DFT results

crystal  symmetry  case  functional  remark  volume [Å³ per atom]  measured
F6MgV  Cm, No. 8  -  hybrid DFT (HSE06)  -  14.0  -
C2Lu2N4O  C2/c, No. 15  -0.5% isotropic strain within the (001) plane  DFT-PBEsol  -  10.9  -
AgBiNa2S4  P-42c, No. 112  ordering with P-4 symmetry, 67% of pairs unlike  DFT-PBEsol  -  26.9  -
ZnSnO3  Amm2  -  SevenNet-0 (machine-learned potential)  -  17.3  -
Al2CuMo  P4/mmm, No. 123  -  rSCAN  -  13.9  -
Ba2CdSb2  Cmc21  -  WC  -  36.3  -
Cr3Si-type AlMo3  -  [111] axis strained uniaxially by +1%  DFT-PBEsol  -  15.0  -
AlAu4Ga3Zr4  P-43m, No. 215  -  PET-OMat-S (machine-learned potential)  -  20.9  -
As2EuLaPd2  P-3m1, No. 164  -  DFT-PBEsol  -  21.4  -
rock-salt CdS  Fm-3m  -  DFT-PBEsol  -  19.7  CdS (F-43m): volume = 24.81 Å³/atom (diffraction)
NiO4RbV  Pnma, No. 62  -  PBE+U  -  19.0  -
Pb4SeSnTe4  I4/mmm, No. 139  -  DFT (r2SCAN)  -  33.5  -
OSe  Ama2, No. 40  -  r2SCAN+D4  -  17.3  -
GaIn2Zr  I4/mmm, No. 139  -  DFT-PBEsol  -  20.1  -
MgOSc2Sn  P4/mmm, No. 123  -  DFT-PBEsol  -  18.8  -
Ge4N8PbSi  I-4, No. 82  [001] axis strained uniaxially by +0.8%  DFT-PBEsol  -  12.0  -
A15 CoV3  -  -  MEAM (force field)  -  12.9  -
InSb2Sn  P4/mmm, No. 123  -2% isotropic strain within the (001) plane  DFT (r2SCAN)  -  27.5  -
Ge5SnTe6  P2/m, No. 10  -  PET-OMat-S (machine-learned potential)  -  28.1  -
C2PtTb  Amm2, No. 38  [100] axis strained uniaxially by -2%  DFT-PBEsol  -  13.3  -
CoCuTi6  I4/mmm, No. 139  -  EAM (force field)  -  16.1  -
Pt2PdFe9  P4/mmm  -1% uniaxial strain along [001]  PET-OMat-S (machine-learned potential)  -  13.0  -
In2La2MgZn  Cmcm, No. 63  -  DFT-PBEsol  doubtful: it relaxed to a cell whose proportions differ from the given one's by over 8%  26.6  -
AgCoLa2Mg  P4/mmm, No. 123  -  mBEEF  -  26.2  -